Computed values

monoclinic Tl8In6Se11 (#8) by HSE06+D3 => total magnetic moment per atom 0.00 μB/atom
orthorhombic Mn4NiSi5 (#19) by r²SCAN => total magnetic moment per atom 0.72 μB/atom
orthorhombic RuWO4N (#56) by r2SCAN+rVV10 => heat of formation -1.62 eV per atom
trigonal Ni2Cu3Bi3 (#147) by r2SCAN+rVV10 => heat of formation 0.05 eV per atom
orthorhombic Ti2O3 (#71), double counting: following, bands: pbesol, kelvin: 600 by PBEsol+DMFT at 600 K, paramagnetic => DMFT bandgap Eg in the PM phase 0.0 eV, ratio of the DMFT effective mass to the band mass 1.59, DMFT electronic specific heat coefficient per formula unit 16.6 mJ/(mol K²), maximum single-axis long-lived local moment of the paramagnetic phase from DMFT 0.28 μ_B, largest equal-time local moment along one axis in DMFT 1.33 μ_B [lab value: Ti2O3 (corundum, R-3c): band gap 0.1 eV (earlier experiment)]
alpha-FeF3 by HSE06 => total magnetic moment per atom 0.00 μB/atom
trigonal Sb2B9N9 (#150) by HSE06 => calculated smallest valence-to-conduction band separation at the same k-point 1.47 eV
Mn2Fe2GaGe (P3m1), (01-12) surface by r²SCAN => surface energy γ 1.51 J m-2
tetragonal HgReO3 (#99) by r2SCAN+rVV10 => total magnetic moment per atom 0.00 μB/atom
monoclinic Ag3VO4 (#15) by r²SCAN => compression modulus 71 GPa
CaGe2O5 (Pbam) by r²SCAN => volume per atom 10.9 Å³/atom [lab value: CaGe2O5 (P1): volume 11.28 Å³/atom (diffraction)]
tetragonal BaMnSbSe4 (#125) by r²SCAN => D_calc 4.76 g/cm^3
monoclinic Ba4CuN3 (#10) by r²SCAN => max. atomic moment 0.23 μ_B, magnetization 0.01 T, absolute DOS spin polarization at EF 12 %, energy of the lowest non-ferromagnetic order relative to the ferromagnetic state -51 meV per magnetic atom
monoclinic Li2RuNbO6 (#13), (120) facet by r²SCAN => surface energy γ 0.83 J m-2
tetragonal Nb5Sn3 (#140) by r²SCAN => total magnetic moment per atom 0.00 μB/atom
monoclinic Na2Li2NiCo2W2O11 (#5) by r2SCAN+U (remark: the magnetic order is undecided) => max. atomic moment 2.49 μ_B, magnetization 0.09 T, energy of the lowest non-ferromagnetic order relative to the ferromagnetic state -54 meV per magnetic atom
Rb3Ba5Ni4Ir4O24 (P-6m2) by r²SCAN => volume per atom 13.6 Å³/atom
trigonal Ni5P4 (#156), (20-21) facet, non-spin-polarized by r²SCAN => surface energy γ 0.88 J m-2
HfCo3B2 (P6/mmm) by r²SCAN => modulus of rigidity (G) 176 GPa, elastic modulus (E) 435 GPa
rhombohedral YCu3GaTc3O12 (#148) by r2SCAN+U => net magnetic moment per magnetic atom with unconstrained spin directions 0.45 μ_B
triclinic Sr2CuNiCoFeN4 (#1) by r²SCAN => D_calc 5.62 g/cm^3, cohesive energy of the solid 4.42 eV per atom, density of states at the Fermi energy 0.222 per eV per atom
orthorhombic FeGa2Sn (#56) by r²SCAN => total magnetic moment per atom 0.00 μB/atom
trigonal Th2PON (#156) by r²SCAN => total magnetic moment per atom 0.00 μB/atom
MgMnN2 (Pnma) by r²SCAN => compression modulus 157 GPa
hexagonal Zn2AuInO4 (#194), (11-20) facet by r²SCAN => IP 5.10 eV
triclinic Cu2ZrRuO6 (#1) by r²SCAN => heat of formation -1.67 eV per atom
hexagonal Hf2TaC2N (#186) by r²SCAN => modulus of rigidity (G) 193 GPa, elastic modulus (E) 473 GPa
BeIn2GeSb4 (I-4) by r²SCAN => heat of formation -0.10 eV per atom
tetragonal RbMnAs (#129) by r2SCAN+rVV10 => D_calc 4.58 g/cm^3, energy above the lowest-energy combination of other phases -139 meV per atom, cohesive energy of the solid 3.11 eV per atom
tetragonal Ca2La4Ni3N6 (#107) by r²SCAN => max. atomic moment 0.74 μ_B, energy of the lowest non-ferromagnetic order relative to the ferromagnetic state -19 meV per magnetic atom
rhombohedral NbMn3Ir5 (#146) by r²SCAN => modulus of rigidity (G) 126 GPa, elastic modulus (E) 320 GPa
tetragonal KFe2P4 (#139) by r²SCAN => volume per atom 16.8 Å³/atom